Calculations on RbK2LaCl6 (R3) (+4.5% uniaxial strain along [0001]) with r²SCANh yield a theoretical smallest direct gap of 6.703 eV.
Calculations on tetragonal HfCaN2 (#141) with PET-OMAD-S (machine-learned potential) (remark: without LO-TO splitting) yield a maximum zone-center phonon frequency (no LO-TO splitting) of 545 cm^-1.
With r2SCAN, we obtain for orthorhombic ZrHfGe2Sb2 (#74) a mean Zr–neighbor distance (9 nearest neighbors) of 2.941 Å.
With PET-OMat-S (machine-learned potential), we obtain for tetragonal AuAgPt2Zr8 (#139) an aggregate shear-wave velocity VS of 2.162 km/s and an elastic Debye temperature θD of 262.6 K.
With PET-MAD-S 1.6 (machine-learned potential), we obtain for orthorhombic Ta3W (#65) (remark: without LO-TO splitting) a maximum zone-center phonon frequency (no LO-TO splitting) of 148 cm^-1.
Calculations on fluorite CaF2 (uniaxial strain ∥ [110]: -1.5%) with HSE06+BSE yield an Eb^exc of the direct-exciton ground state of 1.309 eV, an excitation energy of the lowest-lying bright excitonic state of 8.390 eV and a refractive index at 589 nm including excitonic effects of 1.574. In experiments on unstrained CaF2 (Fm-3m), the exciton binding energy is 1 eV (single crystal, from exciton peak to conduction band bottom, spectra accuracy about 0.6 eV, X-ray emission/quantum yield spectra) and the refractive index is 1.434 (average index).
With PBEsol, we obtain for TiSi3O8 (Pmmm) a formation energy of -2.84 eV per atom.
With HSE06, we obtain for hexagonal NiCuV (#187) a density of states N(E) averaged over approximately EF ± 0.2 eV of 0.662 states/eV per atom and a Fermi-surface average of vF of 3.961 10⁵ m/s.
With r2SCAN, we obtain for orthorhombic Sr2P (#58) a density of states N(E) averaged over approximately EF ± 0.2 eV of 0.854 states/eV per atom.
Calculations on BiSbS2O6F2 (Pm) with PBEsol yield a direction-averaged optical dielectric constant of 3.566 and a long-wavelength index of refraction (isotropic average) of 1.889.
With HSE06, we obtain for rhombohedral In4ZnSb4S (#160) a theoretical smallest direct gap of 0.262 eV.
Calculations on trigonal Ag2PbS2 (#164) with WC yield a formation energy of -0.27 eV per atom.
Calculations on wurtzite MgSe (P63mc) with DD-PBE0 yield a theoretical energy gap of 4.07 eV. Experimentally, MgSe (zincblende, F-43m) has a band gap of 4.0 eV.
Calculations on hexagonal InPt5 (#189) ((0001)-plane biaxial strain: -0.8%) with mBEEF yield a density of states N(E) averaged over approximately EF ± 0.2 eV of 1.057 states/eV per atom, an energy difference ΔE with respect to the unstrained lattice of 2.090 meV/atom and a direction-averaged in-plane stress σip (positive for tension) of -2.523 GPa.
With SevenNet-l3i5 (machine-learned potential), we obtain for tetragonal Ti2CaSrN4 (#99) a cell volume per atom of 14.2 Å3/atom.
Calculations on wurtzite BeTe with LDA yield a theoretical smallest direct gap of 2.728 eV. In experiments on BeTe (zinc blende, F-43m), the smallest direct gap is 4.1 eV (300 K, optical reflection).
Calculations on orthorhombic LiNaK2SSe (#25) ((100)-plane biaxial strain: +0.5%) with PET-MAD-S 1.6+D3(BJ) (machine-learned potential) yield an energy difference ΔE with respect to the unstrained lattice of 0.217 meV/atom and a direction-averaged in-plane stress σip (positive for tension) of 0.280 GPa.
Calculations on orthorhombic Pt6VTa (#65) with r2SCAN yield a cell volume per atom of 15.2 Å3/atom.
Calculations on monoclinic AlGaB2P4 (#8) with PBEsol yield a conduction-band effective mass of 0.37 mₑ.
With PBEsol, we obtain for Zr2O (P-3m1) (remark: without LO-TO splitting) a maximum zone-center phonon frequency (no LO-TO splitting) of 408 cm^-1.
With PBEsol, we obtain for triclinic Zn2CdMg3Se6 (#1) a direction-averaged optical dielectric constant of 5.946 and a long-wavelength index of refraction (isotropic average) of 2.438.
With r²SCAN+D3(BJ), we obtain for VSnS2Se2 (P-3m1) an elastic modulus C13 of 12.00 GPa, an elastic modulus C33 of 34.21 GPa, an elastic modulus C44 of 7.23 GPa, a largest local magnetic moment (spin contribution) of 1.370 μB and a polycrystalline Poisson's ratio ν (Hill average) of 0.363.
With HSE06, we obtain for tetragonal Cu2BeSiTe4 (#82) a theoretical energy gap of 1.35 eV.
Calculations on ScYS3 (R3c) with BLYP yield a directionally averaged hole effective mass (harmonic mean) of 0.609 mₑ.
Calculations on BaAu5Zn (I-4m2) with HSE12s+SOC (remark: doubtful) yield a density of states N(E) averaged over approximately EF ± 0.2 eV of 0.374 states/eV per atom.
Calculations on InS (R-3m) (-1% biaxial strain in the (0001) plane) with r²SCAN+D3(BJ) yield an a of 3.837 Å, a c of 24.61 Å, a mass density of 4.665 g/cc, an average nearest-neighbor distance ⟨dNN⟩ of 2.513 Å, a shortest In–neighbor distance in the first coordination shell of 2.513 Å and a d_max from In to its first coordination shell of 2.789 Å. Measurements on unstrained InS (orthorhombic, Pnnm) find a density of 5.2 g/cm³ (298 K).
Calculations on rhombohedral GaTlSSe (#160) with MACE-MPA-0+D3(BJ) (machine-learned potential) yield a cell volume per atom of 26.0 Å3/atom.
Calculations on L10 PtFe (uniaxial strain ∥ [100]: +2%) with PET-OMat-S (machine-learned potential) yield a cell volume per atom of 14.1 Å3/atom. Experimentally, unstrained PtFe (P4/mmm) has a volume of 13.80 Å³/atom (diffraction).
Calculations on orthorhombic WIrO5 (#38) with LDA yield a formation energy of -1.78 eV per atom.
With HSE06, we obtain for rhombohedral RbK3SeTe (#160) (remark: doubtful: it includes the strain energy of another functional's geometry) a mixing energy relative to Rb4SeTe and K4SeTe in the R-3m structure of 0.756 meV/atom.
With r2SCAN, we obtain for rhombohedral Sn2C3Si3 (#160) a formation energy of 1.14 eV per atom.
Calculations on orthorhombic CuYBaS3 (#63) (shear strain of +3.38% between the [001] and [010] directions) with PBEsol yield a minimum optical phonon frequency ω_min at the Γ point (imaginary modes negative) of 63.57 cm^-1.